Simulation summary

crystal  symmetry  case  experiment  theory  cell volume per atom [Å³/atom]
rhombohedral scandium orthoaluminate  R32, no. 155  +0.75% biaxial strain in the (10-10) plane  unstrained ScAlO3 (Pnma): volume 9.30 Å³/atom (293 K, diffraction)  GGA-PBE  10
orthorhombic AlMo  Cmmm, no. 65  -  -  PET-OMat-S (machine-learned potential)  16